When thortveitite-type Y2Si2O7 (temperature: 600) is calculated with Boltzmann equation in PET-MAD (on a structure that the potential relaxed and DFT didn't), the MLIP-BTE ⟨κ_lat⟩ at 600 K is 4.10 W/(m K), the MLIP-BTE lattice thermal conductivity κL in the best-conducting direction at 600 K is 5.20 W/(m K), the min. principal κL (600 K, BTE, MLIP) is 3.20 W/(m K), the lattice thermal conductivity anisotropy ratio κ_max/κ_min at 600 K (BTE, machine-learned potential) is 1.66, the average isotopically pure lattice thermal conductivity at 600 K (BTE, machine-learning potential) is 4.10 W/(m K) and the MLIP-BTE average phonon linewidth normalized by frequency at 600 K is 4.1 %. We ran DFT-r2SCAN on La2CoMnO6 (C2/m) and found that its highest magnetic moment on any atom is 2.66 Bohr magnetons, its net magnetization is 0.60 T and its E(lowest non-FM order) − E(FM) is 7 meV per magnetic atom. When La2CoMnO6 (P21/c) is measured, the saturation moment per atom is 0.568 μB (powder, 5 K, vibrating-sample magnetometry at 5 T). We ran DFT-r2SCAN on Sb4Te2Se (R-3m) (temperature: 300, doping: 20) and found that its electron m*_cond at n = 10²⁰ cm⁻³ and 300 K is 0.22 m_0, its Fermi surface complexity factor at 300 K for an electron concentration of 10²⁰ cm⁻³ is 14.9, its n-type PF_max (best axis, 300 K, τ = 10 fs) is 32.7 μW/(cm K²), its inertial (conductivity) effective mass at 300 K with 10²⁰ holes/cm³ is 0.14 m_0, its complexity factor Nv*K* at a hole doping level of 10²⁰ cm⁻³ and T = 300 K is 5.5 and its peak thermoelectric power factor (PF) for holes along the most favourable axis at 300 K with a constant relaxation time of 10 fs is 10.9 μW/(cm K²). We ran DFT-r2SCAN on C1 Ga1 Mn1 Mo1 (P6_3mc) and found that its computed electronic band gap is 0.00 eV. We ran r2SCAN+rVV10 on ScAl2N3 (R3m) and found that its E_form is -1.70 eV/atom. We ran DFT-r2SCAN on As2 Cs1 In3 Sn1 (Imm2) (treated as non-magnetic) and found that its E_form is -0.29 eV/atom. When Al1 Ga1 H1 La1 (P3m1) is calculated with DFT-r2SCAN, the V/N is 18.2 Å3/atom. We ran r2SCAN, of the electrons alone, at long wavelengths on Pb3 Se1 Te2 (P-3m1) and found that its n_max − n_min is 0.048 and its index of refraction (n) is 4.641. We ran DFT-r2SCAN on O2 Si1 (I-42d) and found that its calculated density is 2.23 g/cc and its cohesion energy is 6.47 eV/atom. In experiments on O2 Si1 (hexagonal), the density is 2650 kg/m³ (298 K). In experiments on O2 Si1 (α-quartz, P3121), the cohesive energy is 1857 kJ/mol (298 K, atomisation enthalpy at 25 °C). When Ba3Rh(CN)3 (P63/m) (temperature: 300) is calculated with Boltzmann equation in r2SCAN, the average lattice thermal conductivity at 300 K from the Boltzmann transport equation with r2SCAN is 1.82 W/(m K). When Br1 H2 I1 Sr2 (P4mm) is calculated with r2SCAN+rVV10, the V/N is 23.6 Å3/atom. When Zr2NbAu (P42/mmc) is calculated with DFT-r2SCAN, the net magnetization is 0.00 Bohr magnetons per atom. We ran r2SCAN+rVV10 on Au3 Cs2 (Immm) and found that its spectral width of the hyperbolic region is 0.41 eV, its chroma C* is 4, its lightness in CIE L*a*b* colour space is 64, its CIE a* is 4, its CIELAB b* is -2 and its lowest plasma energy Ep over electric-field directions is 1.37 eV. When Au1 Ni1 Sr4 (P2_1/c) is calculated with r2SCAN, from the optical spectrum, the Drude plasma frequency is 2.20 eV. We ran DFT-PBE on Ca2ZnSi3N6 (P1) and found that its calculated density is 3.66 g/cc, its decomposition energy (negative if stable) is 8 meV/atom and its cohesion energy is 5.24 eV/atom. When Li2CaGeO4 (I-42m) (gap: G0W0) is calculated with the Bethe-Salpeter equation (on r2SCAN's bands, from G0W0's gap), the computed energy of the lowest optically active exciton (with Eg from G0W0) is 6.78 eV.